Calculated properties

Q: What does GGA-PBEsol give for hR24-WB3 (R-3m)?
A: The volume is 9 A^3/atom.

Q: What does PET-OMat-S (machine-learned potential) give for Ag2Sn3Pb (Pn-3m)?
A: The volume is 27 A^3/atom.

Q: What does r2SCAN meta-GGA give for VWRu<sub>2</sub>Ni<sub>4</sub>Si<sub>10</sub> (#5)?
A: The volume is 14 A^3/atom.

Q: What does HSE06+D3(BJ) give for Br (#12) (under an applied pressure of 2 GPa)?
A: The volume is 29 A^3/atom.
In the lab, Br (Cmce) at ambient pressure shows a volume of 32.57 Å³/atom (123 K, diffraction).

Task: estimate the r²SCAN+D3(BJ) result for HfS<sub>2</sub> (#187).
Answer: volume 23 A^3/atom

Task: estimate the GGA-PBEsol result for C<sub>14</sub>H<sub>18</sub>Br<sub>2</sub>At<sub>2</sub>N<sub>2</sub> (#2) (under an applied pressure of 3 GPa).
Answer: volume 10 A^3/atom

Q: What does HSE06 hybrid DFT give for ReFeRhGe (#216) (remark: doubtful)?
A: The volume is 14 A^3/atom.

Task: estimate the r2SCAN meta-GGA result for KCdCrBr<sub>6</sub> (#149) (biaxially strained by -1% in the (0001) plane).
Answer: volume 33 A^3/atom

Q: What does PET-MAD-S 1.6 (machine-learned potential) give for CuSnSb<sub>2</sub> (#122) (under an applied pressure of 1.5 GPa)?
A: The volume is 29 A^3/atom.

Task: estimate the MS-PBEl result for V3Al (Cmcm).
Answer: volume 14 A^3/atom

Q: What does r2SCAN meta-GGA give for In<sub>6</sub>PBi<sub>2</sub>Sb<sub>3</sub> (#8)?
A: The volume is 35 A^3/atom.

Task: estimate the r2SCAN meta-GGA result for In6AsSb5 (Pmm2).
Answer: volume 34 A^3/atom